Calculated properties

1. GaAl4Sb5 (space group Imm2): HSE06 theoretical smallest direct gap 1.786 eV; vs measured: Al0.8Ga0.2Sb (alloy, F-43m): band gap = 1.49 eV (300 K, cast ingot, p-type 8.6e17 to 2.8e18 cm-3, optical)
2. InBN2 (space group P-4m2), at 3 GPa: HSE06 theoretical smallest direct gap 2.041 eV
3. cubic GaCo2Ti (space group Fm-3m), (001)-plane biaxial strain: +1.5%: r²SCAN magnetic moment 0.26 μB per atom; vs measured: unstrained GaCo2Ti (Fm-3m): saturation moment per atom = 0.1875 μB
4. rutile tin dioxide, (100)-plane biaxial strain: -0.75%: OFR2 theoretical smallest direct gap 1.131 eV; vs measured: SnO2 (P42/mnm): band gap = 3.7 eV (n-type)
5. trigonal In3Rh2 (space group P-3m1): PBEsol+DMFT largest lasting moment of a d shell in the paramagnet 0.062 μB, largest instantaneous moment of a d shell 1.133 μB, mass enhancement of the quasiparticles 1.084
6. ZrTiV2S8 (space group C2/m): LDA (remark: doubtful: it includes the strain energy of another functional's geometry) energy of mixing from TiVS4 and ZrVS4 in the P2/m structure 9.948 meV/atom
7. tetragonal CuSrBr4 (space group I4/mcm): r²SCAN largest spin moment on one atom 0.492 μB
8. Ba2InO3Cl (space group P4/nmm): WC (remark: doubtful: it includes the strain energy of another functional's geometry) formation energy -2.35 eV per atom
9. orthorhombic tridymite (silica) (space group C2221), -0.8% axial strain in the [100] direction: HSE06 theoretical smallest direct gap 7.432 eV, energy relative to the unstrained cell 0.167 meV/atom, uniaxial stress, positive in tension -0.439 GPa; vs measured: unstrained SiO2 (P42/mnm): optical gap = 8.75 eV (single crystal, 290 K, optical absorption threshold)
10. orthorhombic GaMgPO (space group Pca21): r²SCAN density 3.667 g/cm³, mean distance to the nearest neighbour 2.077 Å, lattice constant a 6.157 Å, lattice constant b 7.027 Å, lattice constant c 5.903 Å, mean distance from the P site to its 4 nearest neighbours 2.371 Å
11. Ru2N (space group R-3m), at 8 GPa: r2SCAN+SOC volume 10.7 Å³ per atom
12. Zn2BiSbO6 (space group R-3): HISS elastic Debye temperature 411.6 K
13. ZnCd4S2Te3 (space group R3m): Stillinger-Weber (force field) volume 29.0 Å³ per atom
14. trigonal MnTiTe4 (space group P-3m1): rVV10 elastic constant C13 22.31 GPa, elastic constant C33 38.82 GPa, elastic constant C44 13.48 GPa, largest spin moment on one atom 3.007 μB, Poisson's ratio (Hill average) 0.279
15. tetragonal ZnTiZr4 (space group P4/mmm): GGA-PBEsol bulk modulus 103 GPa
16. rhombohedral Cu3Ag2 (space group R-3m): MACE-MPA-0 (machine-learned potential) volume 15.6 Å³ per atom
17. CuV2O6 (space group P-1), +0.5% uniaxial strain along [001]: WC magnetic moment 0.11 μB per atom
18. hexagonal CoTiSi (space group P-62m), +2.4% axial strain in the [11-20] direction: GGA-PBEsol volume 12.7 Å³ per atom
19. Ti5MoCo4 (space group P4/mmm), -1.5% biaxial strain in the (110) plane: MACE-MPA-0 (machine-learned potential) volume 13.5 Å³ per atom
20. orthorhombic Ga4PAs2Sb (space group Amm2): r²SCAN lowest optical phonon at the zone centre (negative if imaginary) 51.39 cm⁻¹, mean lattice thermal conductivity at 300 K 23.91 W/(m K), mean lattice thermal conductivity at 300 K with a single isotope of each element 24.41 W/(m K)
21. rhombohedral Au3V (space group R-3m): GGA-PBEsol density of states within about 0.4 eV of the Fermi level 1.011 states/eV per atom, spin polarisation near the Fermi level 54.18 %, largest spin moment on one atom 2.638 μB
22. trigonal Sn2SrS3 (space group P-3m1): GGA-PBEsol electron effective mass 0.20 electron masses
23. La3YLu2Sb3Bi3 (space group Cm): AM05 density of states within about 0.4 eV of the Fermi level 0.191 states/eV per atom
24. tetragonal GaRh2CaSi (space group I4mm): HSE06 lowest optical phonon at the zone centre (negative if imaginary) 158.6 cm⁻¹
25. tetragonal Nb4Ta3 (space group I4/mmm), (001)-plane biaxial strain: -2.4%: HSE06 (remark: without LO-TO splitting) highest zone-center phonon 206 cm⁻¹
26. triclinic AlTlZnSe3Te (space group P1), (001)-plane biaxial strain: -1%: evGW@r2SCAN theoretical smallest direct gap 1.574 eV
27. rhombohedral RhYH6 (space group R-3m): rSCAN electron effective mass 0.53 electron masses
28. orthorhombic LiInS2 (lithium thioindate) (space group Pmn21): GGA-PBEsol bulk modulus 35 GPa
29. monoclinic Sc4AsSb2Bi (space group P2/m): HSE06 formation energy -1.16 eV per atom
30. tetragonal PtSr2H4 (space group I4/mmm), (001)-plane biaxial strain: -1%: LDA+SOC volume 13.3 Å³ per atom
31. rhombohedral Zn6MgSe7 (space group R3m): PET-OMat-S (machine-learned potential) bulk modulus 54 GPa
32. trigonal Sn2AuPd3 (space group P-3m1): LDA volume 16.7 Å³ per atom